Computed values

We ran MACE-MPA-0 (machine-learned potential) on VHf2MoC4 [Pmmm] and found that its lowest optical phonon at the zone centre (negative if imaginary) is -65.31 cm⁻¹.

We ran PBEsol on CaFeCoP$_{2}$ [#119] and found that its elastic constant C33 is 128.5 GPa, its elastic constant C44 is 109.8 GPa, its Poisson's ratio (Hill average) is 0.180, its longitudinal speed of sound in a polycrystal is 6.856 km/s, its transverse speed of sound in a polycrystal is 4.284 km/s and its elastic Debye temperature is 588.7 K.

When In$_{4}$AlP$_{5}$ [#160] is calculated with BLYP+D3(BJ), the mean electron mass is 0.08 m_e.

When Sr$_{2}$GaSi [#5] is calculated with SG4, the density of states within about 0.4 eV of the Fermi level is 0.501 states/eV per atom.

When Zr$_{4}$V$_{4}$Al$_{3}$Ga [#38] is calculated with PBEsol, the bulk modulus is 134 GPa.

We ran HSE12s on SnGe3C2 [Cm] (at 8 GPa) and found that its calculated band gap is 0.00 eV.

We ran HSE06 on Cs$_{2}$FeCdC$_{6}$N$_{6}$ [#225] (at 4 GPa) and found that its volume is 18.3 Å³/atom.

When VZr$_{2}$TiN$_{4}$ [#65] is calculated with MACE-MPA-0 (machine-learned potential), the shear modulus (Hill average) is 114.2 GPa, the Young's modulus (Hill average) is 295.1 GPa, the Poisson's ratio (Hill average) is 0.292, the longitudinal speed of sound in a polycrystal is 7.797 km/s, the transverse speed of sound in a polycrystal is 4.224 km/s and the elastic Debye temperature is 632.1 K.

When GaAlB$_{2}$As$_{4}$ [#38] is calculated with PBEsol (remark: without LO-TO splitting), the top optical phonon is 608 cm-1.

When Sr2IrPdN2 [Pmmm] is calculated with r2SCAN+rVV10, the volume is 18.5 Å³/atom.

We ran HSE06 on SrSnF$_{6}$ [#166] and found that its density is 4.723 g/cm³, its mean distance to the nearest neighbour is 2.055 Å, its lattice constant a is 7.313 Å, its lattice constant c is 7.295 Å and its mean distance from the Sn site to its 6 nearest neighbours is 1.965 Å.

We ran r2SCAN+rVV10 on CsRbAuSb [#11] and found that its calculated smallest direct gap is 1.221 eV.

When Ba3Ag2Cd2As4 [P-3m1] is calculated with PBEsol, the shear modulus (Hill average) is 30.86 GPa, the Young's modulus (Hill average) is 77.34 GPa, the elastic constant C11 is 108.7 GPa, the elastic constant C12 is 35.93 GPa, the elastic constant C13 is 28.74 GPa and the elastic constant C33 is 74.81 GPa.

We ran optB86b-vdW on Sn$_{4}$Ge$_{2}$Si$_{3}$C$_{3}$ [#1] and found that its density of states within about 0.4 eV of the Fermi level is 0.152 states/eV per atom.

We ran r2SCAN on NbAgCu$_{4}$ [#216] (remark: without LO-TO splitting) and found that its top optical phonon is 355 cm-1.

When Sc$_{7}$InN$_{8}$ [#65] is calculated with LDA, the calculated band gap is 0.31 eV.

We ran HSE06 on Al$_{3}$BP$_{3}$Sb [#156] (at 2 GPa) and found that its calculated band gap is 0.00 eV.

When Pb2H2O2ClBr [P3m1] is calculated with r2SCAN, the lowest optical phonon at the zone centre (negative if imaginary) is 30.58 cm⁻¹.

When ScBiS$_{2}$ [#15] is calculated with r2SCAN, the energy of formation is -1.45 eV/atom.

When CaWO$_{4}$ [#13] (+1.6% biaxial strain in the (100) plane, other dimensions held) is calculated with PBEsol (remark: without LO-TO splitting), the top optical phonon is 881 cm-1. In experiments on unstrained CaWO4 (scheelite, I41/a), the highest zone-centre phonon is 912 cm⁻¹ (single crystal, Raman, Ag mode).

When In$_{4}$NSb$_{3}$ [#156] is calculated with r2SCAN, the energy of formation is 0.09 eV/atom.

When Mg$_{2}$Ga$_{2}$S$_{3}$Te$_{2}$ [#164] is calculated with HLE17, the hole mass (harmonic mean over directions) is 0.348 m_e.

When Mg$_{2}$STe [#156] (at 2 GPa) is calculated with PET-OMAD-S (machine-learned potential), the volume is 26.3 Å³/atom.

When antifluorite Na$_{2}$Se [#225] is calculated with PET-OMAD-S (machine-learned potential), the volume is 26.0 Å³/atom. In the lab, Na2Se (Fm-3m) shows a volume of 26.31 Å³/atom (diffraction).